At the r2SCAN+D4 level, YB6 (Pm-3m) shows a cell length a of 4.078 Å. When it is measured, a = 4.113 Å (cubic, CsCl type).

At the SCAN level, Hf2Au (I4/mmm) shows a ΔE_f of -0.57 eV per atom.

According to GGA-PBEsol, orthorhombic perovskite NaMgF3 has a bulk modulus K of 72 GPa. In experiments on NaMgF3 (Pnma), the bulk modulus is 75.7 GPa (perovskite, 298 K, adiabatic, Voigt-Reuss-Hill average).

According to revPBE+D3, EuWO4 (I41/a) (remark: D3 may have made this false) has a magnetic moment per atom of 1.17 μB per atom.

According to revPBE, FeO (Fm-3m) (remark: in its own antiferromagnetic order) has a magnetic moment per atom of 0.00 μB per atom.

According to MS2, Cs2In2(Te4O10)(TeO3)2 (P-1) has a ΔE_f of -1.34 eV per atom.

According to RPBE, Ca2Fe2O5 (Pnma) has a ΔE_f of -1.95 eV per atom. Experiment gives it a formation enthalpy of -511.3 kcal/mol (298 K).

According to HSE06, corrected for spin-orbit coupling, γ-CsPbI3 has a ΔE_f of -1.08 eV per atom. As measured, CsPbI3 (Pnma) has a formation enthalpy of -538.9 kJ/mol (solution calorimetry in DMSO).

At the r2SCANh level, Al2Mo3O12 (P21/c) shows a calculated bandgap of 5.19 eV.

At the r2SCAN+D3 level, NbAu2 (P6/mmm) shows a cell length a of 4.637 Å and a c-axis length of 2.729 Å. In experiments on NbAu2 (P6/mmm), a = 4.61, c = 2.72 Å (diffraction).

According to MS2, rock-salt CoO (Fm-3m) (remark: in its own antiferromagnetic order) has a magnetic moment per atom of 0.00 μB per atom.

According to r2SCAN+rVV10 with independent particles and r2SCAN+rVV10's gap, paraelectric SbSI (structure from r2SCAN with the rVV10 vdW correction) has an electronic dielectric constant of 10.4. In experiments on SbSI (phase not stated), the electronic permittivity is 10 (along c, 295 K).

At the r2SCAN0 level, Tb3Fe5O12 (Ia-3d) shows a bulk modulus K of 179 GPa.

According to revPBE+D3, scheelite CaWO4 has a ΔE_f of -2.60 eV per atom. In the lab, it shows a formation enthalpy of -381.5 kcal/mol (298 K, hydrogen reduction equilibrium).

According to r2SCAN+D4, hexagonal CuSe has a ΔE_f of -0.17 eV per atom. Experiment gives it a formation enthalpy of -40 kJ/mol (hexagonal).

According to G₀W₀@r2SCAN, Mg2Si (Fm-3m) (geometry optimized with r2SCAN) has a calculated lowest direct bandgap of 2.68 eV. Measurements on Mg2Si (Fm-3m) find a smallest direct gap of 2.27 eV (antifluorite, E0 transition at k = 0, tentative assignment, electroreflectance).

At the diffusion Monte Carlo level, pyrite-type RuS2 (geometry optimized with r2SCAN) shows a cohesive energy per atom of 4.57 eV per atom. In experiments on it, the cohesive energy is 4.87 eV per atom (heats of formation).

According to r2SCAN0, tetragonal Na3SbS4 has a cell length a of 7.119 Å and a c-axis length of 7.327 Å. Experimentally, it has a = 7.145, c = 7.277 Å (tetragonal).

According to rVV10, Cs2HgSn3S8 (P212121) has a ΔE_f of -0.64 eV per atom.

According to BLYP, wurtzite CdSe (P63mc) has a cell volume per atom of 31.5 Å³/atom. In experiments on CdSe (P63mc), the volume is 28.05 Å³/atom (diffraction).

At the revPBE+D3 level, filled skutterudite CeRu4Sb12 shows a ΔE_f of -0.36 eV per atom.

At the HSE06 hybrid DFT level, alpha-KHF2 (I4/mcm) shows a calculated lowest direct bandgap of 9.20 eV.

At the GGA-PBE level, MnAl2O4 spinel (Fd-3m) shows a cell length a of 8.268 Å. Experimentally, it has a = 8.241 Å (spinel).

According to LAK, defect chalcopyrite HgIn2Se4 has a cell volume per atom of 31.1 Å³/atom. Measurements on it find a volume of 28.00 Å³/atom (diffraction).